DFT results

## ZnAg2 [I4/mmm, no. 139], +1.2% biaxial strain in the (100) plane
WC results
theoretical electronic band gap: 0.00 eV

## Mg5S4Te [R3m]
rMS-RPBEl results
theoretical electronic band gap: 1.94 eV

## zinc-blende HgSe, +2% biaxial strain in the (110) plane, other dimensions held
hybrid DFT (HSE06) results
theoretical electronic band gap: 0.00 eV
measured: unstrained HgSe (F-43m): band gap 0.0 eV (zero-gap material)

## ZnMoO4 [I41/a], at 8 GPa
hybrid DFT (HSE06) results
theoretical electronic band gap: 3.06 eV
measured: ZnMoO4 (wolframite, P2/c) at ambient pressure: band gap 3.22 eV

## VWS3Se [P3m1, no. 156], +0.5% biaxial strain in the (0001) plane
DFT-LDA results
theoretical electronic band gap: 0.00 eV

## α-SnS, -1.2% biaxial strain in the (010) plane
hybrid DFT (HSE06) results
theoretical electronic band gap: 1.35 eV
measured: unstrained SnS (herzenbergite, Pnma): band gap 1.1 eV (indirect)

## AlSiCN [P3m1, no. 156], -1.2% biaxial strain in the (0001) plane
r²SCAN50 results
theoretical electronic band gap: 6.90 eV

## Ca2Si3 [Immm, no. 71]
r²SCAN+D3(BJ)-ATM results
theoretical electronic band gap: 0.00 eV

## Sn3ZrS3Se5 [P3m1, no. 156], on the lattice of TiSn3S3Se5
r²SCAN+rVV10 results
theoretical electronic band gap: 0.70 eV

## K3RbCl4F4 [Amm2]
DFT (r2SCAN) results
theoretical electronic band gap: 3.21 eV

## PbGe3 [R3m], on the lattice of SnGe3
DFT (PBEsol) results
theoretical electronic band gap: 0.00 eV

## PbSiO3 [Pm-3m, no. 221], -4.5% biaxial strain in the (001) plane, other dimensions held
DFT (r2SCAN) results
theoretical electronic band gap: 2.91 eV

## SnPdLa [P-62m, no. 189]
DFT-LDA results
theoretical electronic band gap: 0.00 eV

## In [Cmcm]
DFT (r2SCAN) results
theoretical electronic band gap: 0.00 eV
measured: In (I4/mmm): band gap 0 eV (a metal, no gap)

## AlGa2CuLa [I-4m2, no. 119]
hybrid DFT (HSE06) results
theoretical electronic band gap: 0.00 eV

## CuPd2Mg3 [P4/mmm, no. 123]
hybrid DFT (HSE06) results
theoretical electronic band gap: 0.00 eV